Computed values

When InSnAs [I4mm] is calculated with PET-OMat-S (machine-learned potential), the volume per atom is 26.3 Å3/atom. When 9R-barium metasilicate (-1.5% (0001) biaxial strain) is calculated with r2SCAN, the volume per atom is 11.5 Å3/atom. We ran PBEsol on SmMgPO [R-3m] and found that its volume per atom is 18.1 Å3/atom. We ran PBEsol on Si3Ge6C [R3m] (+1% uniaxial strain parallel to [0001]) and found that its volume per atom is 19.8 Å3/atom. We ran MACE-MPA-0 (machine-learned potential) on Ti4PtNiAl6 [Imm2] and found that its volume per atom is 15.2 Å3/atom. When TiV3C3 [R3m] (-1.5% (0001) biaxial strain) is calculated with GAM, the volume per atom is 9.9 Å3/atom. When W4BC [P2/c] is calculated with PET-MAD-S 1.6 (machine-learned potential), the volume per atom is 12.7 Å3/atom. We ran SevenNet-l3i5 (machine-learned potential) on Co7Ge [Fm-3m] and found that its volume per atom is 11.2 Å3/atom. We ran LDA on iridium (+3% (110) biaxial strain) and found that its volume per atom is 14.4 Å3/atom. Experimentally, unstrained Ir (Fm-3m) has a volume of 14.15 Å³/atom (diffraction). When Cd7S5SeTe [R3m] (at p = 3 GPa) is calculated with PBEsol, the volume per atom is 20.4 Å3/atom. We ran SevenNet-0 (machine-learned potential) on LaWO4 [C2/c] (+1% (010) biaxial strain) and found that its volume per atom is 14.3 Å3/atom. When LuCoPb [P6_3/mmc] is calculated with PBEsol, the volume per atom is 19.1 Å3/atom. We ran r2SCAN+D3(BJ) on NiNb2S4Se2 [C2/m] and found that its volume per atom is 19.6 Å3/atom. We ran PET-OMAD-S (machine-learned potential) on Nb4Al [Fmmm] (+1.5% uniaxial strain along [001]) and found that its volume per atom is 17.2 Å3/atom. When Ba2LuWO6 [P4/mmm] (+2% uniaxial strain along [100]) is calculated with r2SCAN, the volume per atom is 14.8 Å3/atom. We ran PET-MAD-S 1.6 (machine-learned potential) on lithium orthotellurate [R-3] and found that its volume per atom is 9.6 Å3/atom. In the lab, Li6TeO6 (R-3) shows a volume of 9.69 Å³/atom (diffraction). When PbCdS2 [P3m1] (at p = 2 GPa) is calculated with PBEsol, the volume per atom is 27.9 Å3/atom. We ran MACE-MPA-0 (machine-learned potential) on CoN [Fm-3m] and found that its volume per atom is 8.2 Å3/atom. We ran r2SCAN on Zr3W2 [I4/mmm] (-0.8% uniaxial strain parallel to [001]) and found that its volume per atom is 19.7 Å3/atom. When In2O2Te [I4/mmm] is calculated with PBEsol, the volume per atom is 17.3 Å3/atom. When Ge4SPoTe2 [Fmm2] (+2.4% biaxial strain in the (001) plane) is calculated with PBEsol, the volume per atom is 26.4 Å3/atom. When La8Pd2Se2S3O [C2/m] (at p = 3 GPa) is calculated with SevenNet-0 (machine-learned potential), the volume per atom is 25.1 Å3/atom. When Li2ZnSnS4 [P-42c] is calculated with r2SCAN, the volume per atom is 21.2 Å3/atom. We ran PBEsol on TiTaNbMo6 [P312] (+0.75% (0001) biaxial strain) and found that its volume per atom is 15.9 Å3/atom. When Na2SnBrI3 [I4mm] (at 3 GPa) is calculated with N12, the volume per atom is 36.4 Å3/atom. We ran r2SCAN on indium(III) nitride (+0.75% (0001) biaxial strain) and found that its volume per atom is 15.8 Å3/atom. When unstrained InN (P63mc) is measured, the volume is 15.39 Å³/atom (diffraction). We ran rev-vdW-DF2 on germanium(II) sulfide [Imma] (at p = 1.5 GPa) and found that its volume per atom is 24.9 Å3/atom. Measurements on GeS (Pnma) at ambient pressure find a volume of 20.48 Å³/atom (diffraction). We ran PBEsol on Hf3Ga5 [Pmmm] and found that its volume per atom is 17.4 Å3/atom. We ran PET-OMat-S (machine-learned potential) on Sc2CrAu9 [P4/mmm] and found that its volume per atom is 18.2 Å3/atom. When LaCrCl2F4 [I4/mmm] (AFM, alternating (101) planes) is calculated with r2SCAN, the volume per atom is 22.9 Å3/atom. We ran PBEsol on BaSrPbF6 [Imm2] (-2% uniaxial strain parallel to [100]) and found that its volume per atom is 17.3 Å3/atom. We ran SG4 on W4IrRh3 [Fmm2] and found that its volume per atom is 14.5 Å3/atom.